Computed values

DFT (PBE) predicts that magnesite (MgCO3) (under uniaxial strain of +3.6% in the [11-20] direction) has a mean lateral strain ε_lat of -0.883 %. GFN1-xTB (tight binding) gives wurtzite InP (P63mc) (-2% biaxial strain in the (11-20) plane) an average volume per atom of 26.2 A^3/atom. Experimentally, unstrained InP (F-43m) has a volume of 25.41 Å³/atom (diffraction). r²SCAN+rVV10 predicts that SnSiO4 (R-3m) (remark: doubtful: it includes the strain energy of another functional's geometry) has a formation energy of -2.18 eV per atom. DFT (PBE) gives PtCo2Al6 intermetallic (No. 71) a lowest optical phonon frequency at Γ (imaginary shown as negative) of 92.86 cm^-1. r2SCAN meta-GGA predicts that zirconium niobium nitride (ZrNbN2) (No. 187) has an average volume per atom of 11.4 A^3/atom. DFT-LDA predicts that PbCdPF (No. 129) has an average volume per atom of 18.8 A^3/atom. HSE06 hybrid DFT predicts that Ta3SbS10 (No. 99) has a calculated energy band gap of 0.00 eV. DFT (PBE) predicts that magnesium copper zinc oxide (MgCu2ZnO4) (No. 47) has an average volume per atom of 9.7 A^3/atom. HSE06@PBE predicts that tin oxide (SnO2) (No. 182) has a calculated energy band gap of 3.57 eV. When SnO2 (rutile, P42/mnm) is measured, the band gap is 3.8 eV (powder, UV-vis-NIR diffuse reflectance). PBE+D3 gives lithium tin carbide (Li2Sn2C3) (No. 160) an electronic DOS in a window of about ±0.2 eV centered on the Fermi energy of 0.339 states/eV per atom. r²SCAN+rVV10 gives PdAu intermetallic (No. 166) (ε_biax = -1% in the (10-10) plane) an average volume per atom of 15.9 A^3/atom. DFT (PBEsol) gives δ3-MoN a formation energy of -0.64 eV per atom. In the lab, MoN (phase not stated) shows a formation enthalpy of -17 kcal/mol. HSE06@PBE gives AgCd2InS4 (Pmn21) (on the lattice of AgCd2GaS4) a calculated energy band gap of 1.91 eV. DFT-LDA gives LuTaO4 (I-4m2) (on the lattice of ScTaO4) an average nearest-neighbour interatomic distance of 1.961 angstrom and an average Lu-site bond length (6 nearest neighbors) of 2.114 angstrom. DFT (PBE) predicts that a two-dimensional crystal of tantalum selenide (TaSe2) (uniaxial strain of -1% in the sheet plane, transverse to the shortest primitive vector) has an electron work function of 5.40 eV. DFT (PBEsol) gives cadmium mercury sulfide (CdHgS2) (No. 156) (under uniaxial strain of -1% in the [11-20] direction) (remark: doubtful: the gap is so narrow that the bands may be crossed or inverted) a calculated direct band gap of 0.052 eV.